Task: estimate the GFN1-xTB (tight binding) result for Al2PAs (P3m1).
Answer: volume 21 Å³/atom

Measurements on unstrained RuTe2 (Pa-3) find a volume of 21.75 Å³/atom (diffraction).
Task: estimate the r²SCAN result for RuTe2 (Pa-3) (+3% biaxial strain in the (001) plane).
Answer: volume 23 Å³/atom

Q: What does CHGNet 0.3.0 (machine-learned potential) give for Cd4Se3S (P-43m) ((001)-plane biaxial strain: -0.5%)?
A: The volume is 29 Å³/atom.

Task: estimate the LDA result for Ge7Si (P3m1) (ε_[11-20] = -2.25%, uniaxial).
Answer: volume 21 Å³/atom

Task: estimate the MACE-MPA-0 (machine-learned potential) result for TiTaO4 (Cmmm) ((100)-plane biaxial strain: -0.75%).
Answer: volume 11 Å³/atom

Task: estimate the CHGNet 0.3.0 (machine-learned potential) result for Au4In3Sn (Pmm2) (remark: doubtful: it relaxed to a cell whose proportions differ from the given one's by over 8%).
Answer: volume 22 Å³/atom

Task: estimate the GGA-PBE result for Ga2AlSbAs2 (P3m1) (-3% uniaxial strain along [11-20]).
Answer: volume 25 Å³/atom

Q: What does r²SCAN give for InGa2AlSb4 (R3m)?
A: The volume is 31 Å³/atom.

Task: estimate the SevenNet-l3i5 (machine-learned potential) result for Si5C3Ge2 (I-4m2) ((001)-plane biaxial strain: +1.6%) (remark: doubtful: it relaxed to a cell whose proportions differ from the given one's by over 8%).
Answer: volume 15 Å³/atom

Q: What does PBE+D3(BJ) give for Ga2TeSe (P-3m1) (-1.2% uniaxial strain along [0001])?
A: The volume is 27 Å³/atom.

Q: What does GGA-PBE give for YIn2GaN4 (Cm)?
A: The volume is 16 Å³/atom.

Task: estimate the GGA-PBEsol result for H2CdGeO4 (Pm) ((001)-plane biaxial strain: -1%).
Answer: volume 9 Å³/atom

Task: estimate the GGA-PBEsol result for CrTiN2 (Imma).
Answer: volume 9 Å³/atom

Q: What does GGA-PBEsol give for Ni2Co2GeSi3 (Pm)?
A: The volume is 12 Å³/atom.

Q: What does rigid-ion Morse (force field) give for SrBaO2 (P4/mmm) (at p = 12 GPa)?
A: The volume is 17 Å³/atom.

Experiment gives unstrained Cu3Au (Pm-3m) a volume of 13.08 Å³/atom (diffraction).
Task: estimate the BLYP result for L12 Cu3Au ((001)-plane biaxial strain: +1.6%).
Answer: volume 14 Å³/atom

As measured, CsH2AsO4 (Fdd2) has a volume of 15.72 Å³/atom (diffraction).
Task: estimate the PBE+D3(BJ) result for CsH2AsO4 (P21).
Answer: volume 17 Å³/atom

Q: What does GGA-PBEsol give for Mg4SSe2Te (Cm)?
A: The volume is 27 Å³/atom.

Q: What does MACE-MPA-0 (machine-learned potential) give for Sc2TiSiO7 (Cm) (-0.5% uniaxial strain along [100])?
A: The volume is 13 Å³/atom.

Q: What does MACE-MPA-0 (machine-learned potential) give for Sc2YLaO6 (I-42m) ((110)-plane biaxial strain: +1%)?
A: The volume is 13 Å³/atom.

Task: estimate the LDA result for GaAlP2 (P3m1) (+3% uniaxial strain along [0001]).
Answer: volume 20 Å³/atom

Q: What does GGA-PBEsol give for MnCdCu4Si2Se8 (Pm)?
A: The volume is 22 Å³/atom.

In the lab, LaAlO3 (R-3c) shows a volume of 11.05 Å³/atom (diffraction).
Q: What does AM05 give for rhombohedral LaAlO3 (R-3c)?
A: The volume is 11 Å³/atom.

Task: estimate the r²SCAN result for Al4ScYN6 (Cm) ((001)-plane biaxial strain: +0.75%).
Answer: volume 10 Å³/atom